Calculated properties

Compound & Symmetry & Functional & Remark & Theoretical energy gap [eV] & lab value \\
\hline
Gd2Zr2O7 & Fd-3m, no. 227 & HSE & - & 4.69 & - \\
PbO2 & I4/m, no. 87 & HSE & - & 1.48 & PbO2 (β, P42/mnm): optical gap 1.7 eV \\
KHC2O & P-1, no. 2 & HSE & - & 0.15 & - \\
TlSc3(BO3)4 & R32, no. 155 & HSE & - & 2.89 & - \\
YNbO4 & I41/amd & HSE & - & 5.68 & YNbO4 (monoclinic fergusonite, C2/c): band gap 4.56 eV (powder, 300 K, diffuse reflectance) \\
SrY2Sc2Si2S & P4/nmm, no. 129 & r²SCAN & - & 0.00 & - \\
M'-GdTaO4 & - & HSE & - & 5.67 & - \\
Cu4Ga3AlTe8 & P-4m2, no. 115 & HSE & - & 0.69 & CuAl0.25Ga0.75Te2 (alloy, I-42d): band gap 1.34 eV (nanostructure) \\
RhSi & P2_1/c, no. 14 & r²SCAN & - & 0.00 & - \\
K3BiCl6 & P2_1/c, no. 14 & HSEsol & - & 5.12 & - \\
NaSr6O6F & R-3, no. 148 & HSE & - & 5.13 & - \\
CdMoTeO6 & P-42_1m, no. 113 & r²SCAN & - & 3.55 & band gap 3.59 eV (tetragonal) \\
DyYF6 & P321, no. 150 & HSE & 4f levels left out & 10.08 & - \\
SrB2S4 & P21/c & HSE & - & 3.82 & - \\
Ga2S3 & C222, no. 21 & r²SCAN & - & 1.98 & Ga2S3 (Cc): band gap 2.8 eV \\
InBF4 & Pnma, no. 62 & r²SCAN & - & 4.66 & - \\
Ni4O(OH)4F2 & P4/mbm, no. 127 & r2SCAN+U & - & 2.36 & - \\
AgSbSeS & Pnma & HSE & - & 1.88 & - \\
NaMgAlB26C6N20 & P3 & HSE & - & 0.72 & - \\
Ni7Sc2O10 & P-1, no. 2 & r2SCAN+U & - & 3.45 & - \\
Sc15CmO24 & R-3 & HSE & - & 4.52 & - \\
Rb2CuVSe4 & Fddd, no. 70 & r2SCAN+rVV10 & - & 1.20 & - \\
AgNbO3 & R-3, no. 148 & r2SCAN+rVV10 & - & 2.66 & AgNbO3 (perovskite): band gap 2.8 eV \\
cubic ZnO2 & - & HSE & - & 4.47 & ZnO2 (Pa-3): band gap 4.6 eV (nanostructure, optical absorption) \\